crystal & space group & system & method & remark & result & observed \\
\hline
Cr₂GaN & R3m, #160 & spins alternating (11-20) planes & PBEsol & - & density 7.167 g/cm3; mean nearest-neighbour (NN) spacing 2.104 Å & Cr2GaN (P63/mmc): density 6.82 g/cm³ (theoretical density from lattice parameters) \\
paratellurite (tellurium(IV) oxide) & - & - & HSE06+BSE & - & median of the optical transition energies 5.790 eV & - \\
Ti₄O₅ & I4/m, #87 & - & r2SCAN-L & - & near-Fermi-level density of states (DOS, window half-width ≈ 0.2 eV) 0.458 states/eV per atom & - \\
Ce₃Pt₄Ge₂Si₂ & Immm, #71 & at 6 GPa & PBEsol & - & volume 18.3 Å³ per atom & - \\
Pt3ZrTeSe7 & P3m1 & - & r2SCAN+D3(BJ) & - & near-Fermi-level density of states (DOS, window half-width ≈ 0.4 eV) 0.219 states/eV per atom & - \\
VCo3 & I4/mmm & - & PBEsol & - & ΔH_f -0.15 eV/atom & - \\
SrCu₃Ge₄O₁₂ & Im3̄, #204 & - & r2SCAN & - & maximum local spin moment 0.660 μ_B & - \\
RbRh3O6 & C2/m & on the lattice of RbCo3O6 & PBEsol+DMFT & - & largest long-lived d-shell local moment in the paramagnetic state 0.379 μ_B; largest instantaneous d-electron local moment 1.307 μ_B; ratio of the quasiparticle effective mass to the band mass 1.383 & - \\
Ta4CoAl3 & Cm & - & HSE06 & - & ΔH_f -0.22 eV/atom & - \\
Cr₃GaN & Cmcm, #63 & - & r2SCAN & doubtful & ΔH_f -0.31 eV/atom & - \\
Hf₃TiTa₄Si₄ & Amm2, #38 & -1% uniaxial strain along [010] & PET-OMat-S (machine-learned potential) & - & strain energy E_s 1.769 meV/atom; uniaxial stress σ (positive in tension) -3.270 GPa & - \\
C₈H₁₂ & C2/c, #15 & at 4 GPa & TASK & - & average electron effective mass 1.10 m_0 & - \\
Cs₂SnCl₅Br & I4mm, #107 & on the lattice of Cs2GeCl5Br & LDA & doubtful & hole effective mass m_h* harmonically averaged over directions 1.240 m_0 & - \\
ordered Sn₁.₅Si₁.₅C₄ & R3m, #160 & - & PBEsol & - & near-Fermi-level density of states (DOS, window half-width ≈ 0.4 eV) 0.055 states/eV per atom & - \\
NbAu & P4/mmm, #123 & - & WC & - & near-Fermi-level density of states (DOS, window half-width ≈ 0.2 eV) 0.862 states/eV per atom; average Fermi velocity 5.248 10⁵ m/s & - \\
Sc₄Sb₂Se₉ & Cm, #8 & - & r2SCAN+D3(BJ) & - & ΔH_f -1.38 eV/atom & - \\
Hf₂FeIr₃ & Cmmm, #65 & - & HSE06 & - & calculated bandgap 0.00 eV & - \\
PtNi₂In₄ & R3̄m, #166 & -1.5% uniaxial strain along [0001] & r2SCAN & - & a 4.184 Å; lattice parameter c 26.64 Å; density 9.518 g/cm3; mean nearest-neighbour (NN) spacing 2.619 Å; shortest Pt–neighbor distance in the first coordination shell 2.570 Å; longest Pt bond length in the first coordination shell 2.775 Å & - \\
LaInOSe₂ & P4/nmm, #129 & - & PBEsol & - & hole effective mass m_h* harmonically averaged over directions 0.471 m_0 & - \\
HfSnS₂Te₂ & P3̄m1, #164 & - & LDA & - & near-Fermi-level density of states (DOS, window half-width ≈ 0.2 eV) 0.209 states/eV per atom & - \\
NiZnC₆N₆ & Fm3̄m, #225 & - & MACE-MPA-0 (machine-learned potential) & - & incompressibility 60 GPa & - \\
CsRbPtH4 & I-4m2 & - & optB88-vdW & - & calculated bandgap 2.30 eV & - \\
gallium orthoniobate & C2/m, #12 & - & r2SCAN & - & volume 12.5 Å³ per atom & GaNbO4 (C2): volume 12.59 Å³/atom (diffraction) \\
Pb₆CdSnSe₈ & P2/m, #10 & -1.5% uniaxial strain along [100], other dimensions held & PBEsol & - & strain energy E_s 1.869 meV/atom; uniaxial stress σ (positive in tension) -1.370 GPa & - \\
Ba₂BiI & P4/mmm, #123 & - & PBEsol & - & ΔH_f -1.37 eV/atom & - \\
Pt7Ni & Fm-3m & -2% uniaxial strain along [111] & optB86b-vdW & - & near-Fermi-level density of states (DOS, window half-width ≈ 0.2 eV) 1.658 states/eV per atom; spin polarisation in the vicinity of the Fermi level -24.37 %; maximum local spin moment 0.846 μ_B & - \\
BaSrNi₂Sn₂ & Cm, #8 & +1.5% biaxial strain in the (001) plane & r2SCAN & doubtful & shortest Ba–neighbor distance in the first coordination shell 2.980 Å; longest Ba bond length in the first coordination shell 2.980 Å & - \\
FePSe & P2₁/c, #14 & - & PBEsol+DMFT & - & largest long-lived d-shell local moment in the paramagnetic state 0.058 μ_B; largest instantaneous d-electron local moment 1.594 μ_B & - \\
MnFeCoPd & I4̄m2, #119 & - & LDA & not the ground state & calculated bandgap 0.00 eV & - \\
SrPbHf₂O₆ & Imm2, #44 & - & AM05 & - & calculated bandgap 3.47 eV & - \\
VCo₂Pt & P4/mmm, #123 & - & r2SCAN-L & doubtful & magnetic moment per atom 0.22 Bohr magnetons per atom & - \\
C₂H₈IN & C2/m, #12 & - & rVV10 & - & volume 11.1 Å³ per atom & - \\